First-principles data

Formula; Space group; System; Functional; Result; lab value
Cs8Sb; I4/m; (310) surface; r2SCAN; work function 1.73 eV; -
ReBe3; Pm-3m; (100) surface; PBEsol; surface formation energy 2.62 J m⁻²; -
Pb6Bi4SnTe11Se2; P-1; -; r2SCAN; atomic volume 35.8 Å³/atom; -
PaRhSn; P-62m; -; r2SCAN; "volumetric mass density 11.76 g/cm³; decomposition energy ΔEd (compound minus competing phases) -5 meV per atom; cohesive energy per atom 5.75 eV per atom; electronic density of states at the Fermi level N(EF) 0.94 per eV per atom"; -
ZrGeAs(001); P4/nmm; -; r2SCAN; surface formation energy 0.77 J m⁻²; -
Ga4As4H4IBr3; Pm; -; r²SCAN+rVV10; net spin moment 0.00 Bohr magnetons per atom; -
C40 tantalum disilicide; -; -; r²SCAN+rVV10; "modulus of elasticity in shear 160 GPa; modulus of elasticity 378 GPa"; shear modulus = 151 GPa (295 K, resonant ultrasound spectroscopy), Young's modulus = 337 GPa (293 K)
Li8TcO6; R-3; -; r²SCANh; "maximum local moment m_max 1.79 Bohr magnetons; saturation magnetization 0.00 T; energy gain of the FM state over the most stable alternative spin configuration -3 meV per magnetic atom"; -
MgBeNF; R-3m; -; HSE06; calculated energy gap 5.34 eV; -
Y2ZnO2; I4/mmm; -; r²SCAN, for the best-conducting or the mean polarisation; energy of the lowest-lying plasmon mode for the most conducting or the mean polarization 3.35 eV; -
CoAl5Te3O18; C2/m; -; Slack's formula on r²SCAN's elastic constants; lattice thermal conductivity estimated with the Slack equation at 300 K 11.8 W/m·K; -
Pb2SnGeTe4(201); Cm; -; r²SCAN+rVV10; surface formation energy 0.39 J m⁻²; -
CdSb-type zinc monoantimonide; -; -; HSE06; net spin moment 0.00 Bohr magnetons per atom; -
Zr6TeS17; Pm; carriers: holes; HSE06 with spin-orbit coupling where it matters, at 300 K; hole density-of-states effective mass (HSE06) 1.34 mₑ; -
Cs2AgAl3Te6; C2/c; -; HSE06; calculated energy gap 2.54 eV; -
Cu2ScGaO4; P-3m1; -; r²SCAN+U; "volumetric mass density 5.36 g/cm³; decomposition energy ΔEd (compound minus competing phases) 33 meV per atom"; -